{"formula": "Ga8P5Sb3", "sg": "Pm", "xc": "r2SCAN+SOC", "remark": "doubtful: it includes the strain energy of another functional's geometry", "ΔHf [eV/atom]": -0.34}
{"formula": "BaPtSnSi₂", "sg": "I4mm", "xc": "GGA-PBEsol", "electronic DOS in a window of about ±0.4 eV centered on the Fermi energy [states/eV per atom]": 0.333, "Hill shear modulus [GPa]": 45.94, "Young's modulus (Voigt–Reuss–Hill average) [GPa]": 117.8, "C11 [GPa]": 148.8, "C12 [GPa]": 61.74, "C13 [GPa]": 60.96}
{"formula": "Ba2GaAl", "sg": "R3m", "xc": "optB88-vdW", "electronic DOS in a window of about ±0.2 eV centered on the Fermi energy [states/eV per atom]": 0.601}
{"formula": "MgAl₂SiO₆", "sg": "R3̄", "xc": "r2SCAN+D3(BJ)", "cell volume per atom [Å³/atom]": 8.8}
{"formula": "Ga₄PAsSb₂", "sg": "Pmm2", "xc": "rSCAN", "directionally averaged hole effective mass (harmonic mean) [m0]": 0.077}
{"formula": "SrZn₂GaSi", "sg": "I4mm", "case": "+2.4% strain applied along the [100] axis", "xc": "HSE", "electronic DOS in a window of about ±0.2 eV centered on the Fermi energy [states/eV per atom]": 0.209, "elastic strain energy [meV per atom]": 3.963, "σ_uniaxial (tensile > 0) [GPa]": 2.571}
{"formula": "ZrMoS₄", "sg": "Pm", "xc": "PBEsol+DMFT", "highest long-lived on-site d-electron moment in the paramagnetic (PM) phase [μ_B]": 0.319, "maximum instantaneous local moment of a d shell [μ_B]": 1.772, "mass enhancement factor": 1.144}
{"formula": "InPCl₆", "sg": "P312", "xc": "r2SCAN+D3(BJ)", "min. optical phonon freq. at Γ (imag. as negative) [1/cm]": -58.84}
{"formula": "PdPt2Al3", "sg": "P4/mmm", "case": "on the lattice of PdNi2Al3", "xc": "r²SCAN", "calculated band-gap energy [eV]": 0.00}
{"formula": "AlSbO₄", "sg": "Cmmm", "xc": "r²SCAN", "cell volume per atom [Å³/atom]": 10.2}
{"formula": "LiAlI₄", "sg": "I4̄", "xc": "N12", "remark": "doubtful: it relaxed to a cell whose proportions differ from the given one's by over 8%", "directionally averaged hole effective mass (harmonic mean) [m0]": 2.025, "Hill shear modulus [GPa]": 1.67, "Young's modulus (Voigt–Reuss–Hill average) [GPa]": 3.77, "C11 [GPa]": 3.34, "C12 [GPa]": -0.40}
{"formula": "MgIn2S2Te2", "sg": "C2", "xc": "LDA", "remark": "doubtful", "directionally averaged hole effective mass (harmonic mean) [m0]": 0.272}
{"formula": "IrB", "sg": "P4/nmm", "xc": "MACE-MPA-0 (machine-learned potential)", "cell volume per atom [Å³/atom]": 11.0}
{"formula": "Mg₂Cd₂HgTe₅", "sg": "R3m", "case": "external pressure of 4.5 GPa", "xc": "HSE", "relative volume variation [%]": -9.016}
{"formula": "PdO₂F", "sg": "C222₁", "xc": "GGA-PBEsol", "remark": "without LO-TO splitting", "highest optical phonon frequency at Γ [1/cm]": 1061}
{"formula": "CdZnSe₂", "sg": "Pmc2₁", "xc": "SG4", "min. optical phonon freq. at Γ (imag. as negative) [1/cm]": 33.71}
{"formula": "CaO", "case": "shear strain of +4.5% between the [110] and [001] directions", "measured": "unstrained CaO (Fm-3m): band gap 6.9 eV (direct, from optical data)", "xc": "optB86b-vdW", "calculated band-gap energy [eV]": 3.55}
{"formula": "SiGe", "sg": "P6̄m2", "case": "+1% biaxial strain in (0001), no Poisson relaxation", "xc": "HSE", "calculated minimum direct band gap [eV]": 0.998, "elastic strain energy [meV per atom]": 2.776, "average in-plane stress (σxx + σyy)/2 (tensile > 0) [GPa]": 2.174}
{"formula": "ScAgSiSn", "sg": "Pmmm", "xc": "HSE", "electronic DOS in a window of about ±0.2 eV centered on the Fermi energy [states/eV per atom]": 0.387, "Fermi velocity averaged over the Fermi surface [10⁵ m/s]": 7.310, "Hill shear modulus [GPa]": 29.61, "Young's modulus (Voigt–Reuss–Hill average) [GPa]": 79.65, "Poisson's ratio from the Hill-averaged bulk and shear moduli": 0.345, "polycrystalline longitudinal elastic wave velocity vl [km s⁻¹]": 4.396}
{"formula": "Sc₂BiSe", "sg": "R3̄m", "xc": "PET-MAD-S 1.6 (machine-learned potential)", "cell volume per atom [Å³/atom]": 23.5}
{"formula": "TaPd₃", "sg": "Pmmn", "measured": "TaPd3 (I4/mmm): volume 15.01 Å³/atom (diffraction)", "xc": "MACE-MPA-0 (machine-learned potential)", "cell volume per atom [Å³/atom]": 15.5}
{"formula": "Zn₂SiGePAs₃", "sg": "P1", "xc": "r²SCAN", "remark": "without LO-TO splitting", "highest optical phonon frequency at Γ [1/cm]": 444}
{"formula": "YScInN₃", "sg": "Imm2", "xc": "HSE", "calculated band-gap energy [eV]": 2.28}
{"formula": "GaAl₄As₂P₃", "sg": "I4̄m2", "xc": "TM", "directionally averaged hole effective mass (harmonic mean) [m0]": 0.329}